First-principles data

According to GGA-PBEsol, Fe2Mn (Fmmm) (shear strain of +3% between the [001] and [100] directions) has a total magnetic moment per atom of 1.71 Bohr magnetons per atom.
According to PBE+D3(BJ), Se4VW (P-6m2) has a total magnetic moment per atom of 0.14 Bohr magnetons per atom.
At the GGA-PBEsol level, HfLi8O6 (R-3) (under biaxial strain of +3.6% in the (0001) plane) shows a hole eff. mass (directional harmonic avg.) of 1.248 m0, an E_strained − E_unstrained of 12.83 meV atom⁻¹ and an average in-plane stress (tensile positive) of 6.597 GPa.
At the GGA-PBE level, cubic potassium hexachlorotellurate(IV) (at 2 GPa) shows a V/N of 27.6 Å³ per atom. In the lab, K2TeCl6 (Fm-3m) at ambient pressure shows a volume of 28.96 Å³/atom (diffraction).
According to PET-OMat-S (machine-learned potential), AgAl4CoNi2 (P4/mmm) has an enthalpy of formation of -0.44 eV atom⁻¹.
According to PBE+D3(BJ), VSnS4 (P3m1) (-2.25% biaxial strain in the (0001) plane) has a V/N of 19.2 Å³ per atom.
At the GGA-PBE level, AlCsOS (Pmm2) shows a mass density of 3.755 g/cm3, a ⟨dNN⟩ of 2.243 angstrom, a unit-cell edge length a of 3.346 angstrom, a lattice parameter b of 3.874 angstrom, a unit-cell edge length c of 7.093 angstrom and an average nearest-neighbor distance at the 2-coordinate Al site of 1.881 angstrom.
According to PBE0@PBE, tetragonal BaO2 (I4/mmm) (+5.4% shear strain between [001] and [100]) has a computed electronic band gap of 4.74 eV.
According to GGA-PBE, Mn3CuZn4 (Im-3m) (-1% biaxial strain in the (111) plane) has a N(E) within ~0.4 eV of EF of 0.519 states/eV per atom, a largest atomic spin magnetic moment of 3.209 Bohr magnetons and an E_strained − E_unstrained of 3.053 meV atom⁻¹.
At the PBE+U level, CaGd3Si8 (R32) shows a unit-cell edge length a of 8.935 angstrom and a unit-cell edge length c of 10.91 angstrom.
According to GGA-PBEsol, B2Mo3P2W3 (Amm2) (under biaxial strain of -2% in the (001) plane) has a unit-cell edge length a of 3.010 angstrom, a lattice parameter b of 9.565 angstrom, a unit-cell edge length c of 8.592 angstrom, a mass density of 12.39 g/cm3, a ⟨dNN⟩ of 2.285 angstrom and a smallest first-neighbour distance of tungsten of 2.284 angstrom.
According to r²SCAN, Ge4LiYZn4 (P4mm) has a computed electronic band gap of 0.00 eV.
According to SevenNet-0+D3(BJ) (machine-learned potential), Ga3InSe2Te2 (P3m1) (under biaxial strain of -1.6% in the (0001) plane) has an E_strained − E_unstrained of 3.364 meV atom⁻¹ and an average in-plane stress (tensile positive) of -1.228 GPa.
According to PW91, cubic aluminium nitride (F-43m) (uniaxial [111] strain of +0.8%) has a V/N of 10.8 Å³ per atom. As measured, unstrained AlN (P63mc) has a volume of 10.43 Å³/atom (diffraction).
At the AM05 level, RuSi2 (Fm-3m) (constrained to the CoSi2 lattice) (remark: without LO-TO splitting) shows an ω_max(Γ) of 404 cm⁻¹.
At the GGA-PBE level, CuFeMnO4 (Imma) shows a N(E) within ~0.4 eV of EF of 0.622 states/eV per atom, a spin polarization near EF of -31.93 % and a largest atomic spin magnetic moment of 2.788 Bohr magnetons.
According to SevenNet-0 (machine-learned potential), AlGa2LuO6 (R3) has an elastic stiffness coefficient c44 of 68.45 GPa, a VRH Poisson's ratio of 0.313, a speed of sound (longitudinal, polycrystalline) of 6.318 km/s, a S-wave velocity of the polycrystalline material of 3.295 km/s and a θD^el of 501.5 K.
At the GGA-PBEsol level, GeO8SiSn2 (Pmmm) (under biaxial strain of +1% in the (001) plane) shows a computed electronic band gap of 0.91 eV.
According to GGA-PBE, TaNbV2O10 (Amm2) (+3% biaxial strain in the (001) plane, other dimensions held) (remark: doubtful) has a hole eff. mass (directional harmonic avg.) of 2.325 m0.
According to HSEsol, Ba2TiSnO6 (P4mm) (+0.5% biaxial strain in the (001) plane) has a computed electronic band gap of 3.60 eV.
According to GFN1-xTB (tight binding), MoS2Se2W (P3m1) (-3.6% (0001) biaxial strain, out-of-plane dimension fixed) has an E_strained − E_unstrained of 30.19 meV atom⁻¹ and an average in-plane stress (tensile positive) of -7.972 GPa.
At the PET-OMAD-S (machine-learned potential) level, Al4As7Ga4Sb (Pm) (uniaxial [001] strain of -2%) shows an E_strained − E_unstrained of 3.247 meV atom⁻¹ and a uniaxial tensile stress (negative in compression) of -2.208 GPa.
According to GGA-PBEsol, NbTaMo2 (Fm-3m) (-2% biaxial strain in the (001) plane) has a V/N of 15.9 Å³ per atom.
According to GGA-PBEsol, gamma-germanium(IV) nitride (Fd-3m) (under biaxial strain of -0.75% in the (001) plane) has a V/N of 9.9 Å³ per atom.
According to LAK, AgLaO6V2 (P4/mmm) (at 8 GPa) (remark: doubtful) has a spin polarization near EF of 99.84 %.
At the PBEsol+D3(BJ) level, H4InNa (R-3m) shows an enthalpy of formation of 0.17 eV atom⁻¹.
According to r²SCAN, Ge2Sc2Te5 (Cm) (remark: doubtful: it includes the strain energy of another functional's geometry) has an enthalpy of formation of -0.77 eV atom⁻¹.
At the GGA-PBE level, HfMoN2 (P-6m2) (+2.4% biaxial strain in the (11-20) plane) shows an out-of-plane strain normal to (11-20) of -1.470 %.
According to r²SCAN, CSi7 (Amm2) (under biaxial strain of +2.4% in the (100) plane) has a unit-cell edge length a of 3.606 angstrom, a lattice parameter b of 7.533 angstrom, a unit-cell edge length c of 10.64 angstrom, a mass density of 2.397 g/cm3, a ⟨dNN⟩ of 2.172 angstrom and a smallest first-neighbour distance of carbon of 2.039 angstrom.
According to r²SCAN, In3P2Sb (I-4m2) (under biaxial strain of -1.5% in the (110) plane) has a V/N of 28.3 Å³ per atom.
At the HSE06@PBE level, 2H-MoTe2 (P63/mmc) shows a computed minimum direct energy gap of 1.465 eV. In the lab, it shows a smallest direct gap of 1.06 eV (roughly, as the A exciton's energy, at an unstated temperature, by spectroscopic ellipsometry, on exfoliated multilayer flakes).
According to PW91, In2N5Sc2Y (R3m) (R3m ordering, 12% unlike pairs) (remark: doubtful: it includes the strain energy of another functional's geometry) has an E − E(R-3m order, 0% unlike pairs) of 4.292 meV atom⁻¹.